Simulation summary

Measurements on unstrained Ga (Cmce) find a volume of 19.47 Å³/atom (diffraction). According to DFT-PBEsol, Ga (space group Cmce) (+1.2% biaxial strain in the (100) plane) has a cell volume per atom of 19.6 Å3/atom.

According to GFN1-xTB (tight binding), PbSi$_4$C$_2$Ge$_3$ (space group R3m, #160) has a cell volume per atom of 18.3 Å3/atom.

At the MACE-MPA-0 (machine-learned potential) level, Mn$_2$CuNiIn$_8$ (space group P422, #89) shows an elastic stiffness coefficient c$_{44}$ of 24.72 GPa, a Poisson's ratio (Hill) of 0.308, a v$_L$ (polycrystal) of 3.390 km/s, a speed of sound (shear waves, polycrystal) of 1.787 km/s and a θ$_D$^el of 217.9 K.

At the DFT-PBE level, PdIr3GeSi (space group Pmma) (on the lattice of PdNi3GeSi) shows a mean density of states in a window of roughly ±0.4 eV centred on E$_F$ of 0.534 states/eV per atom.

According to optB88-vdW, Th$_2$In (space group I4/mcm, #140) has a cell volume per atom of 30.7 Å3/atom.

According to BLYP, Y$_3$AlO$_6$ (space group R3, #146) (remark: doubtful) has a directionally averaged hole effective mass (harmonic mean) of 2.198 mₑ.

According to DFT (LDA), PbTiO$_3$ (space group Amm2, #38) (at the lattice parameters of PbZrO$_3$) has a CBM effective mass of 1.29 mₑ.

At the PBE+U level, SrNi$_2$Ga$_2$O$_7$ (space group C2/c, #15) shows a ΔH$_f$ of -1.84 eV/atom.

In experiments on SiO2 (amorphous), the electron mass is 0.5 m_e (film, tunnelling effective mass, thermally grown thin oxide, Fowler-Nordheim tunnelling). According to DFT-PBEsol, SiO$_2$ (space group P6$_2$22, #180) (biaxial ε$_∥$ = +1.6%, (10-10) plane) has a CBM effective mass of 0.52 mₑ.

In the lab, Ag2O3 (Fdd2) shows a volume of 12.36 Å³/atom (diffraction). At the DFT-PBE level, Ag$_2$O$_3$ (space group Fdd2, #43) shows a cell volume per atom of 13.2 Å3/atom.

According to WC, NiO (space group R-3m, #166) (biaxially strained by +2.4% in the (11-20) plane, cell otherwise fixed) has a total magnetic moment per atom of 0.00 μB/atom.

According to DFT-PBEsol, Ca$_2$CuO$_2$Cl$_2$ (space group I4/mmm, #139) (applied [110]–[001] shear of +3.6%) has a mean density of states in a window of roughly ±0.2 eV centred on E$_F$ of 0.122 states/eV per atom, an E$_{strain}$ of 1.801 meV/atom and a shear stress component of 1.024 GPa.

At the PET-OMat-S (machine-learned potential) level, Si$_2$GeO$_6$ (space group C222, #21) (uniaxial [100] strain of +2%) shows a cell volume per atom of 15.0 Å3/atom.

At the DFT-PBEsol level, Al2AsSb (space group P3m1) shows a density ρ of 3.999 g cm⁻³, a mean nearest-neighbour (NN) spacing of 2.521 angstrom, an a-axis length of 4.177 angstrom, a c of 6.889 angstrom and an average distance from the Al site to its 4 nearest neighbors of 2.569 angstrom.

At the MACE-MPA-0 (machine-learned potential) level, Cd$_2$Zn$_3$Se$_3$Te$_2$ (space group R3m, #160) shows a lowest zone-center optical phonon frequency (negative if imaginary) of 23.23 1/cm.

At the r2SCAN+rVV10 level, a sheet of VOCl shows a largest local magnetic moment (spin contribution) of 1.875 Bohr magnetons.

At the DFT-PBE level, As2 O2 W1 Zr1 (space group Cm) (using the ZrWP₂O₂ cell parameters) shows a mean density of states in a window of roughly ±0.4 eV centred on E$_F$ of 0.376 states/eV per atom.

According to DFT-PBEsol, gamma′-Fe$_3$NiN (uniaxial [110] strain of -0.75%) (remark: doubtful) has an electronic DOS g(E$_F$) of 1.097 states/eV per atom.

According to vdW-DF-C09, AlGaHfMoO$_8$ (space group Cm, #8) (biaxially strained by +2.4% in the (010) plane, cell otherwise fixed) has a calculated lowest direct bandgap of 1.781 eV.

At the DFT (r2SCAN) level, KLaSn$_2$O$_6$ (space group Fm-3m, #225) shows a cell volume per atom of 13.3 Å3/atom.

According to HSE06@PBE, As1 Cl6 K2 Na1 (space group Fm3̄m) (at a pressure of 2 GPa) has a calculated lowest direct bandgap of 4.266 eV.

At the rev-vdW-DF2 level, Sn$_3$CdO$_4$ (space group C2/m, #12) (biaxial ε$_∥$ = +3.6%, (001) plane) shows a longest Sn bond length in the first coordination shell of 2.514 angstrom and a strain perpendicular to the (001) plane of -3.391 %.

According to DFT-PBE, NbMoSe$_2$Te$_2$ (space group P2/m, #10) has a mean density of states in a window of roughly ±0.2 eV centred on E$_F$ of 0.475 states/eV per atom.

At the SevenNet-0 (machine-learned potential) level, AgCuPdSn (space group Pm) (-2.4% biaxial strain in the (100) plane) shows a cell volume per atom of 16.6 Å3/atom.

According to PET-OMat-S (machine-learned potential), Rb$_2$WCl$_6$ (space group Fm-3m, #225) has a bulk elastic modulus of 12 GPa.

According to DFT-PBEsol, In$_2$Al$_3$N$_5$ (space group R3m, #160) (biaxial ε$_∥$ = +1%, (0001) plane) has a cell volume per atom of 12.6 Å3/atom.

At the DFT-PBE level, In$_6$PAs$_4$Sb (space group Pm, #6) (biaxial ε$_∥$ = +1%, (001) plane) shows an E$_{strain}$ of 1.861 meV/atom and an avg. in-plane stress (+ = tension) of 0.979 GPa.

At the DFT (r2SCAN) level, SnSi3O8 (space group C2/m) (+1% biaxial strain in the (100) plane, other dimensions held) shows a directionally averaged hole effective mass (harmonic mean) of 1.347 mₑ, an E$_{strain}$ of 3.535 meV/atom and an avg. in-plane stress (+ = tension) of 6.992 GPa.

At the DFT (r2SCAN) level, Co$_2$NiIn (space group I4/mmm, #139) (biaxial ε$_∥$ = +1.2%, (001) plane) shows a total magnetic moment per atom of 0.97 μB/atom.

Measurements on Ge (diamond, Fd-3m) find a bulk modulus of 75 GPa (300 K). According to DFT-PBE, Ge (space group Ia-3) has a bulk elastic modulus of 55 GPa.

According to DFT-PBE, LiPSe$_2$ (space group Cc, #9) (biaxial ε$_∥$ = +0.8%, (100) plane) has a CBM effective mass of 0.41 mₑ.

According to MACE-MPA-0+D3(BJ) (machine-learned potential), SiCO$_4$ (space group Cmmm, #65) (remark: without LO-TO splitting) has a highest Γ-point phonon frequency of 1038 1/cm.